First-principles data

Q: What does r2SCAN meta-GGA give for PtFe3 [P4/mmm]?
A: The net magnetic moment μ is 2.3 Bohr magnetons per atom.
Measurements on PtFe3 (Cu3Au type, Pm-3m) find a saturation moment per atom of 2.24 μB (0 K, ordered state).

Q: What does PET-OMAD-S (machine-learned potential) give for Hg2Mg2SeSTe2 [Pmm2]?
A: The bulk elastic modulus is 43 GPa.

Task: estimate the HSE06 hybrid DFT result for CdZnTe2 [P-4m2].
Answer: calculated energy band gap 1.6 eV

Q: What does optB88-vdW give for PbBrI [R3m] (+1.2% biaxial strain in the (0001) plane)?
A: The strain energy is 0.900 meV/atom and the direction-averaged in-plane stress σ_ip (positive for tension) is 0.293 GPa.

Task: estimate the PET-MAD-S 1.6 (machine-learned potential) result for SnGe3 [R3m] (-2% uniaxial strain along [0001]).
Answer: atomic volume 26 Å^3/atom

Task: estimate the RPBE result for Al3PAsSb [P3m1].
Answer: electron effective mass m* 0.16 m0

Q: What does DFT (PBE) give for LuScAl2O6 [I-42m]?
A: The electron effective mass m* is 1.20 m0.

Q: What does DFT (PBE) give for BaSrF4 [Fd-3m]?
A: The electron effective mass m* is 0.50 m0.

Q: What does DFT (PBE) give for V2TaTiC4 [P2/c] (+1.5% biaxial strain in the (100) plane)?
A: The atomic volume is 10 Å^3/atom.

Q: What does MACE-MPA-0 (machine-learned potential) give for Co2AgAl [P-6m2]?
A: The atomic volume is 13 Å^3/atom.

Task: estimate the DFT-LDA result for Pb4Cd4S7Se [Cm] (+2.4% uniaxial strain along [001], other dimensions held).
Answer: calculated energy band gap 1.2 eV

Q: What does MACE-MPA-0 (machine-learned potential) give for Pb3HfZrNbO9 [P3m1] (remark: without LO-TO splitting)?
A: The top zone-centre optical mode is 681 cm⁻¹.

Task: estimate the PBE0@PBE result for LiInHf2O6 [R3].
Answer: calculated energy band gap 6.5 eV

Q: What does DFT (PBE) give for Ta3Mo2CrN6 [C2/m] (-1.5% biaxial strain in the (001) plane)?
A: The atomic volume is 10 Å^3/atom.

Task: estimate the PET-OMat-S (machine-learned potential) result for CoNi3Si8 [Cmmm].
Answer: atomic volume 13 Å^3/atom

Task: estimate the WC result for Nb [Im-3m].
Answer: DOS within ~0.2 eV of E_F 1.504 states/eV per atom and average Fermi velocity 5.658 10⁵ m/s

Task: estimate the PBE+D3(BJ) result for InTe [Fm-3m] (at 4 GPa).
Answer: atomic volume 27 Å^3/atom
Measurements on InTe (Fm-3m) at ambient pressure find a volume of 29.22 Å³/atom (diffraction).

Task: estimate the r²SCAN+rVV10 result for zinc-blende GaN [F-43m].
Answer: atomic volume 11 Å^3/atom
Measurements on GaN (P63mc) find a volume of 11.52 Å³/atom (diffraction).

Task: estimate the MACE-MPA-0 (machine-learned potential) result for Pb2HfTiO6 [Fm-3m].
Answer: atomic volume 13 Å^3/atom

Q: What does PBE+D3(BJ) give for LuScO2I2 [P4mm]?
A: The lowest ω_opt(Γ) (< 0 if imaginary) is 37.02 cm⁻¹, the relative permittivity ε_r (electronic contribution, averaged over directions) is 5.485, the n_∞ (orientational average) is 2.342 and the birefringence n_∥ − n_⊥ relative to the optic axis is -0.264.

Task: estimate the DFT (PBE) result for NdAlSi [I4_1md] (+1.5% biaxial strain in the (001) plane).
Answer: out-of-plane strain normal to (001) -0.742 %

Task: estimate the PET-OMat-S (machine-learned potential) result for AgSi2 [I4/mcm].
Answer: atomic volume 17 Å^3/atom

Q: What does DFT (PBEsol) give for TiTaSi4 [Amm2]?
A: The largest Si–ligand distance in the first coordination shell is 2.772 Å.

Task: estimate the MACE-MPA-0 (machine-learned potential) result for SnGePb4 [P3m1] (at 0.5 GPa).
Answer: atomic volume 37 Å^3/atom